Simulation summary

When Ca1 Pb2 Si2 Zr1 (No. 44) is calculated with PBE, the density is 6.481 g/cm³, the mean distance to the nearest neighbour is 2.850 Å, the lattice constant a is 3.534 Å, the lattice constant b is 3.781 Å, the lattice constant c is 23.09 Å and the mean distance from the Pb site to its first shell of neighbours is 2.920 Å.

We ran LDA on Ca1 Cu2 Si2 (No. 139) (P = 4 GPa) and found that its lattice constant a is 3.923 Å, its lattice constant c is 9.638 Å, its density is 5.002 g/cm³, its mean distance to the nearest neighbour is 2.459 Å, its shortest distance from Ca to its first shell of neighbours is 3.006 Å and its longest distance from Ca to its first shell of neighbours is 3.107 Å. Experiment gives Ca1 Cu2 Si2 (I4/mmm) at ambient pressure a = 4.04, c = 10 Å.

When LiBiO2 (I41/amd) is calculated with PBEsol, the volume is 13 Å³ per atom. Experimentally, LiBiO2 (Ibam) has a volume of 14.51 Å³/atom (diffraction).

We ran GFN1-xTB (tight binding) on C1 Ge1 Si4 (No. 156) (under biaxial strain of +2% in the (0001) plane) and found that its volume is 19 Å³ per atom.

When α-Hf (ε_[112̄0] = +1%, uniaxial) is calculated with PBE, the density of states within about 0.2 eV of the Fermi level is 0.791 states/eV per atom, the mean Fermi velocity is 4.002 10⁵ m/s, the energy relative to the unstrained cell is 0.921 meV/atom and the uniaxial stress, positive in tension is 1.371 GPa.

We ran revPBE on delta-WN and found that its density of states within about 0.2 eV of the Fermi level is 0.480 states/eV per atom and its mean Fermi velocity is 7.457 10⁵ m/s.

When In1 P1 (under biaxial strain of -1.2% in the (110) plane) is calculated with vdW-DF-cx, the volume is 26 Å³ per atom. When unstrained In1 P1 (F-43m) is measured, the volume is 25.27 Å³/atom (diffraction).

We ran PBE on Au1 Cu3 Sn4 (No. 10) (+1.6% biaxial strain in (001), no Poisson relaxation) and found that its mean distance to the nearest neighbour is 2.700 Å, its shortest distance from Au to its first shell of neighbours is 2.653 Å and its longest distance from Au to its first shell of neighbours is 2.890 Å.

We ran PBE+D3(BJ) on Nb1 S2 Te2 W1 (No. 156) (ε_[11̄00] = -1%, uniaxial) and found that its mean transverse strain is 0.160 %.

When Al2 Ga1 Lu1 O6 (No. 146) is calculated with PBEsol (remark: without LO-TO splitting), the top optical phonon is 694 cm⁻¹.

When zinc-blende AlP (F-43m) (+2% biaxial strain in the (111) plane) is calculated with GW (G0W0 from PBE), the calculated smallest direct gap is 3.643 eV. In experiments on unstrained AlP (zincblende, F-43m), the smallest direct gap is 3.62 eV (300 K, excitonic gap, photoluminescence).

We ran PET-MAD-S 1.6+D3(BJ) (machine-learned potential) on H6 Na3 O7 Ta1 (No. 146) (under biaxial strain of +1.6% in the (0001) plane) and found that its volume is 10 Å³ per atom.

We ran r2SCAN on C (No. 148) and found that its energy relative to the diamond structure is 862.5 meV/atom.

When As4 Ga3 In3 Sb2 (No. 8) is calculated with PET-MAD-S 1.6+D3(BJ) (machine-learned potential), the elastic Debye temperature is 253.8 K.

We ran LAK on Ge5C (P3m1) and found that its volume is 20 Å³ per atom.

When AlGaPAs (Pmc21) is calculated with HSE06@PBE, the calculated band gap is 1.8 eV.

When GaP (P-6m2) (at 1.5 GPa) is calculated with rev-vdW-DF2, the volume is 22 Å³ per atom. In experiments on GaP (F-43m) at ambient pressure, the volume is 20.24 Å³/atom (diffraction).

When Pb2HfZrO6 (P4/mmm) is calculated with vdW-DF-cx (remark: doubtful), the hole mass (harmonic mean over directions) is 1.614 m_e.

We ran PBEsol+U on Ag1 Cu1 F4 Na1 (No. 7) (+2.25% shear deformation between [010] and [001]) and found that its largest spin moment on one atom is 0.745 μB.

When 4H-SiC is calculated with PBEsol, the lattice constant a is 3.083 Å, the lattice constant c is 10.09 Å, the density is 3.204 g/cm³, the mean distance to the nearest neighbour is 1.888 Å, the shortest distance from C to its first shell of neighbours is 1.887 Å and the longest distance from C to its first shell of neighbours is 1.898 Å. Experimentally, SiC (P63mc) has a = 3.08 Å (4H, may contain about 1 at% Al, X-ray diffraction) and a density of 3.211 g/cm³ (4H).

When Ca1 P4 Pd4 Ta1 (No. 12) is calculated with revTPSS (remark: doubtful: it includes the strain energy of another functional's geometry), the energy of formation is -0.5 eV per atom.

We ran PBE+D3(BJ) on Bi8 In1 Li1 Te14 (No. 10) (ε_[010] = -1.5%, uniaxial) and found that its volume is 32 Å³ per atom.

When NbTi3C2Si2 (Pmm2) (+1% biaxial strain in the (010) plane) is calculated with PBEsol, the density of states within about 0.2 eV of the Fermi level is 0.686 states/eV per atom, the energy relative to the unstrained cell is 2.670 meV/atom and the mean in-plane stress, positive in tension is 3.164 GPa.

When Ir1 Pd1 Si2 (No. 31) (+3% biaxial strain in (001), no Poisson relaxation) is calculated with PET-MAD-S 1.6 (machine-learned potential), the energy relative to the unstrained cell is 30.75 meV/atom and the mean in-plane stress, positive in tension is 10.60 GPa.